DFT results

Crystal & Space group & System & Theory & Remark & Result & experiment \\
\hline
TaNb₂WRu₂ & P4mm, no. 99 & (110) biaxial strain, ε_∥ = +1.5%, ε_⊥ = 0 & r²SCAN & - & density of states within about 0.2 eV of the Fermi energy 0.854 states/eV per atom; E(ε) − E(0) 11.84 meV per atom; mean in-plane normal stress in the tension-positive convention 7.877 GPa & - \\
anatase-type ZrO2 & I41/amd & - & GGA-PBEsol & - & computed band gap E_g 3.92 eV & ZrO2 (phase not stated): band gap 5.8 eV (gate oxide) \\
Ti₆CN₅ & C2/m, no. 12 & (100) plane strained biaxially by +0.75% & GGA-PBEsol & - & density of states within about 0.4 eV of the Fermi energy 0.368 states/eV per atom & - \\
InGaSe₂ & P-6m2, no. 187 & - & PET-OMAD-S+D3(BJ) (machine-learned potential) & without LO-TO splitting & highest Γ-point phonon frequency 293 1/cm & - \\
SrPbTi₂O₆ & P4/mmm, no. 123 & (001) plane strained biaxially by +2.4% & PET-OMAD-S (machine-learned potential) & - & cell volume per atom 12.3 Å³/atom & - \\
Hf₃TaC₄ & P4/mmm, no. 123 & - & PET-MAD-S 1.6 (machine-learned potential) & - & G_VRH 168.2 GPa; Young's modulus E in the Hill approximation 405.3 GPa; second-order elastic constant C11 444.3 GPa; second-order elastic constant C12 167.2 GPa; second-order elastic constant C13 75.39 GPa; second-order elastic constant C33 537.5 GPa & - \\
Au₂ClBr & P3m1, no. 156 & - & PET-OMat-S (machine-learned potential) & - & min. optical phonon freq. at Γ (imag. as negative) -79.63 1/cm & - \\
In₂Ga₄AlAs₇ & Imm2, no. 44 & - & GGA-PBEsol & - & cell volume per atom 24.2 Å³/atom & - \\
zinc-blende GaP & F-43m, no. 216 & (001) plane strained biaxially by +2.4% & GW (G0W0 from PBE) & - & computed direct band gap 1.924 eV & unstrained GaP (F-43m): smallest direct gap 2.78 eV (E0 end point of the alloy series) \\
β-GaAlO3 & C2/m & +2.4% biaxial strain in the (010) plane, other dimensions held & GGA-PBE & - & mean NN distance 1.894 Å; minimum first-shell distance around Al 1.914 Å; distance from aluminum to the furthest atom in its first coordination sphere 2.057 Å & - \\
BaTiO₃ & Amm2, no. 38 & uniaxially strained by -2.4% along [100] & WC & - & computed direct band gap 3.154 eV & unstrained BaTiO3 (tetragonal, P4mm): smallest direct gap 3.13 eV (single crystal, 298 K, from k^2 extrapolation, optical absorption edge) \\
Ba₅Bi₃ & P6₃/mcm, no. 193 & uniaxially strained by -1% along [1-100] & GGA-PBEsol & - & E(ε) − E(0) 0.681 meV per atom; longitudinal stress in uniaxial tension (+) or compression (−) -0.499 GPa & - \\